Calculated properties

When PbPd3S4 [Pmmm] is calculated with MACE-MPA-0 (machine-learned potential), the average volume per atom is 22.3 A^3/atom.
When ordered InSe$_{0.75}$S$_{0.25}$ [P3m1, No. 156] is calculated with GGA-PBE (remark: doubtful: it includes the strain energy of another functional's geometry), the enthalpy of formation is -0.52 eV/atom.
When Cd2 Mg1 S5 Zn2 [R3m, No. 160] is calculated with PET-OMat-S (machine-learned potential), the enthalpy of formation is -0.85 eV/atom.
When MgZnO2 [P3m1] is calculated with MACE-MPA-0 (machine-learned potential) (remark: without LO-TO splitting), the highest optical phonon frequency at Γ is 507 cm⁻¹.
We ran PET-OMat-S (machine-learned potential) on In4PAsSb2 [I-4] (+1.5% biaxial strain in the (001) plane) and found that its strain energy is 2.671 meV atom⁻¹ and its mean biaxial stress (tension positive) is 0.871 GPa.
When Al1 As1 Cl1 Cu1 [R3m, No. 160] is calculated with GGA-PBEsol, the average electron effective mass is 0.19 m_e.
We ran AM05 on Co1 Cu1 Ge1 Si1 [Pmc2$_{1}$, No. 26] (ε_[010] = -2.4%, uniaxial) and found that its density of states within about 0.2 eV of the Fermi energy is 0.295 states/eV per atom, its strain energy is 3.054 meV atom⁻¹ and its uniaxial stress σ (positive in tension) is -2.925 GPa.
Experimentally, Hf1 N1 (Fm-3m) has a band gap of 0 eV (a metal, no gap). When Hf1 N1 [P6$_{3}$/mmc, No. 194] (P63/mmc starting geometry) is calculated with GGA-PBE, the theoretical bandgap energy is 0.00 eV.
When CdI2-type VTe$_{2}$ is calculated with GGA-PBEsol, the lowest optical phonon frequency at Γ (imaginary shown as negative) is 107.9 cm⁻¹.
In the lab, unstrained KNbO3 (P4mm) shows a volume of 12.98 Å³/atom (diffraction). When rhombohedral KNbO$_{3}$ (ε_[11$\bar{2}$0] = +1%, uniaxial) is calculated with GGA-PBE, the average volume per atom is 13.4 A^3/atom.
When Ag2 Ni3 Sn2 [C2/m, No. 12] (under biaxial strain of -3.6% in the (001) plane, other dimensions fixed) is calculated with PW91, the density of states within about 0.2 eV of the Fermi energy is 0.564 states/eV per atom.
When ordered NiGe$_{0.5}$Si$_{0.5}$ [Pmn2$_{1}$, No. 31] (ε_[010] = +1%, uniaxial) is calculated with PW91, the density of states within about 0.2 eV of the Fermi energy is 0.295 states/eV per atom.
When CuPt-ordered In2PAs [R3m] is calculated with HSE03, the theoretical smallest valence-to-conduction band gap at the same k-point is 0.472 eV.
We ran GGA-PBEsol on Cd2Sb2O7 [Fd-3m] (+3% uniaxial strain along [001], other dimensions held) and found that its uniaxial stress σ (positive in tension) is 7.798 GPa.
As measured, unstrained LuBO3 (R-3c) has a volume of 11.31 Å³/atom (diffraction). We ran CHGNet 0.3.0 (machine-learned potential) on β-LuBO$_{3}$ (under biaxial strain of -2% in the (0001) plane) and found that its average volume per atom is 11.2 A^3/atom.
We ran BLYP on Co7 Mo3 Nb3 [R3m, No. 160] and found that its density of states within about 0.4 eV of the Fermi energy is 1.179 states/eV per atom.
When WZ AlAs is calculated with r²SCAN, the lowest optical phonon frequency at Γ (imaginary shown as negative) is 76.63 cm⁻¹.
When Al4 As1 P2 Sb1 [Pmm2, No. 25] (ε_[010] = -1%, uniaxial) is calculated with LDA, the average volume per atom is 22.4 A^3/atom.
When ordered Si$_{0.5}$Sn$_{0.5}$ [P6$_{3}$mc, No. 186] is calculated with LDA (remark: doubtful: it includes the strain energy of another functional's geometry), the ΔE relative to R$\bar{3}$m is -66.43 meV atom⁻¹.
We ran GGA-PBE on a 2D sheet of Ge1 S1 Se1 (remark: doubtful: the gap is so narrow that the bands may be crossed or inverted) and found that its theoretical bandgap energy is 0.11 eV.
We ran LDA on ordered MoSe$_{1.5}$Te$_{0.5}$ [Imm2, No. 44] (under biaxial strain of -3% in the (010) plane) (remark: doubtful) and found that its average electron effective mass is 0.49 m_e.
When Ca1 Co2 Pb9 [P6/mmm, No. 191] (lattice parameters set to CaMg$_{9}$Co$_{2}$ values) is calculated with GGA-PBEsol, the density of states within about 0.4 eV of the Fermi energy is 0.654 states/eV per atom.
When Al4 Ti1 W1 [F222, No. 22] is calculated with MACE-MPA-0 (machine-learned potential), the average volume per atom is 15.6 A^3/atom.
We ran GGA-PBEsol on MgZn2Te3 [P3m1] (+1.6% biaxial strain in the (11-20) plane) and found that its theoretical bandgap energy is 1.11 eV.
When Au3 O8 Sb3 Sr2 [R32, No. 155] is calculated with r²SCAN, the density of states within about 0.4 eV of the Fermi energy is 0.343 states/eV per atom.
We ran GGA-PBE on YGa2Al2N5 [Cm] and found that its average volume per atom is 10.5 A^3/atom.
We ran r²SCAN on Fe6 Ge2 Si3 Sn1 [P3m1, No. 156] and found that its density of states within about 0.4 eV of the Fermi energy is 0.598 states/eV per atom, its DOS spin polarization near E$_{F}$ is -14.47 % and its largest local magnetic moment (spin contribution) is 2.037 μB.
When Ba1 In2 [P4/nmm, No. 129] is calculated with PET-OMAD-S (machine-learned potential), the G$_{H}$ is 12.45 GPa, the polycrystalline Young's modulus (Hill) is 32.41 GPa, the second-order elastic constant C$_{11}$ is 46.84 GPa, the second-order elastic constant C$_{12}$ is 13.88 GPa, the second-order elastic constant C$_{13}$ is 19.66 GPa and the second-order elastic constant C$_{33}$ is 45.88 GPa.
When Nb3 Se6 V1 [P6$_{3}$22, No. 182] (ε_[1$\bar{1}$00] = +1.5%, uniaxial) is calculated with GGA-PBEsol, the average volume per atom is 19.5 A^3/atom.
When Cd1 Pb1 Te2 [P3m1, No. 156] is calculated with PET-OMat-S (machine-learned potential), the average volume per atom is 41.7 A^3/atom.
We ran PET-OMAD-S+D3(BJ) (machine-learned potential) on Br1 Cl2 Cs1 Pb1 [P4/mmm, No. 123] and found that its enthalpy of formation is -1.56 eV/atom.
When La1 O2 Se1 Ti1 [P4/mmm, No. 123] is calculated with LDA (remark: doubtful: it includes the strain energy of another functional's geometry), the enthalpy of formation is -2.52 eV/atom.